Computed values

We ran r²SCAN+D3(BJ) on NbPtS2Se2 (P2/m) and found that its mean atomic volume is 21.4 Å³ per atom.
When HfVMoSi<sub>6</sub> (#3) is calculated with GGA-PBE, the ⟨d⟩ from the Hf site to its 10 NNs is 2.706 Å.
We ran DFT-LDA on Li<sub>2</sub>RhIn (#216) (at p = 5 GPa) and found that its mean atomic volume is 13.9 Å³ per atom.
When MgZn5O6 (Cm) (-3.6% biaxial strain in the (001) plane) is calculated with GGA-PBE, the unit-cell edge length a is 16.45 Å, the b-axis lattice constant is 3.175 Å, the length of lattice vector c is 5.452 Å, the density ρ is 5.216 g cm⁻³, the mean NN distance is 1.971 Å and the distance from zinc to the closest atom in its first coordination shell is 1.974 Å.
We ran r²SCAN+rVV10 on CuAu-I ordered Ga<sub>0.5</sub>In<sub>0.5</sub>As (#115) (at p = 1.5 GPa) and found that its minimum optical phonon frequency ω<sub>min</sub> at the Γ point (imaginary modes negative) is 59.74 cm^-1.
We ran rVV10 on ScSnGeSbSe<sub>5</sub> (#156) (under biaxial strain of -1% in the (0001) plane) and found that its directional harmonic mean hole mass ⟨1/m<sub>h</sub>*⟩⁻¹ is 0.457 mₑ, its strain energy is 1.515 meV per atom and its mean in-plane stress (negative in compression) is -0.941 GPa.
We ran GGA-PBEsol on ScP2S4Cl (P4/mmm) and found that its mean atomic volume is 22.1 Å³ per atom.
Experimentally, BaI2 (Pnma) has a volume of 42.18 Å³/atom (diffraction). We ran GGA-PBEsol on orthorhombic BaI<sub>2</sub> (#62) and found that its mean atomic volume is 39.3 Å³ per atom.